Crystal; Space group; Case; Method; Remark; Result; observed
Fe5Co2PdNi2; P4/mmm; at 6 GPa; vdW-DF-cx; -; "density of states within about 0.2 eV of the Fermi level 1.159 states/eV per atom; spin polarisation near the Fermi level -74.83 %; largest spin moment on one atom 2.830 μB"; -
ordered Cd₀.₂₅Mg₀.₇₅O; Cm; -; PBE0@PBE; -; calculated smallest direct gap 4.215 eV; -
Y₅Fe₈Ni₂; I4̄; -; PBE; -; net moment 1.0 μB per atom; -
MgO (magnesium oxide); P6₃/mmc; -; LDA; -; calculated band gap 2.4 eV; MgO (rocksalt, Fm-3m): band gap 7.67 eV (direct)
Y4PSe3; Pm-3m; on the lattice of Y4PS3; PBEsol; -; bulk modulus 135 GPa; -
ZrN; P63/mmc; -; r2SCAN; -; lowest optical phonon at the zone centre (negative if imaginary) 177.8 cm⁻¹; -
Ca2CdSb; Amm2; -; PET-OMAD-S (machine-learned potential); -; bulk modulus 38 GPa; -
AuBe5-type HfNi₅; -; -1.5% uniaxial strain along [110]; PBE; -; volume 12 Å³ per atom; -
ordered Hf₁.₅Ti₁.₅N₂O₃; Cm; -1.2% biaxial strain in the (001) plane; PBEsol; -; "hole mass (harmonic mean over directions) 1.504 m_e; energy relative to the unstrained cell 4.971 meV/atom; mean in-plane stress, positive in tension -5.147 GPa"; -
ordered PbS₀.₆Te₀.₄; I4/mmm; +1.5% biaxial strain in the (110) plane; rev-vdW-DF2; -; volume 32 Å³ per atom; -
Pr₃Ni₄Pb₄; Immm; -; PBE; -; energy of formation -0.3 eV per atom; -
ordered Sn₀.₀₆₂₅Ge₀.₉₃₇₅; P3m1; -; rSCAN; -; calculated band gap 0.0 eV; -
TlGaS2; -; sheet; PBEsol; without LO-TO splitting; top optical phonon 312 cm⁻¹; -
MoSi2-type Hf₂Cu; I4/mmm; on the lattice of Hf2Pd; PBE; -; "density of states within about 0.2 eV of the Fermi level 0.589 states/eV per atom; mean Fermi velocity 3.629 10⁵ m/s"; -
SnGe3; P3m1; +1% biaxial strain in the (11-20) plane; r2SCAN; -; "density of states within about 0.2 eV of the Fermi level 0.049 states/eV per atom; energy relative to the unstrained cell 1.963 meV/atom; mean in-plane stress, positive in tension 1.372 GPa"; -
K2PtI6; Fm-3m; -; PET-OMat-S (machine-learned potential); -; volume 41 Å³ per atom; K2PtI6 (P4/mnc): volume 37.90 Å³/atom (diffraction)
Ag₃Fe; Fm3̄m; -; EAM (force field); -; "elastic constant C11 99.14 GPa; elastic constant C12 114.7 GPa; elastic constant C44 59.68 GPa"; -
Ag2CuO2; R-3m; -; PET-OMat-S (machine-learned potential); -; bulk modulus 121 GPa; -
PtNiGeSi; Pmn21; -; CHGNet 0.3.0 (machine-learned potential); -; volume 15 Å³ per atom; -
awaruite (FeNi₃); -; -; AM05; -; "density of states within about 0.2 eV of the Fermi level 0.716 states/eV per atom; mean Fermi velocity 3.089 10⁵ m/s; spin polarisation near the Fermi level -56.56 %; largest spin moment on one atom 2.849 μB"; ordered moment 2.75 μB (for Fe, neutron diffraction)
Fe (iron); Fm3̄m; -; PBEsol; doubtful; volume 10 Å³ per atom; volume 11.58 Å³/atom (diffraction)
CeAuSn; P6₃mc; -; SevenNet-l3i5 (machine-learned potential); -; volume 25 Å³ per atom; volume 24.89 Å³/atom (diffraction)
K₅AgS₃; P6̄2m; +3% biaxial strain in the (0001) plane; HSE06@PBE; -; calculated band gap 2.0 eV; -
ordered W₀.₅Mo₀.₅SSe; P6̄m2; +1% biaxial strain in the (0001) plane; r²SCAN+D3(BJ); -; calculated band gap 0.4 eV; W0.5Mo0.5SSe (alloy, P63/mmc): optical gap 1.74 eV (nanostructure, UV-Vis absorbance)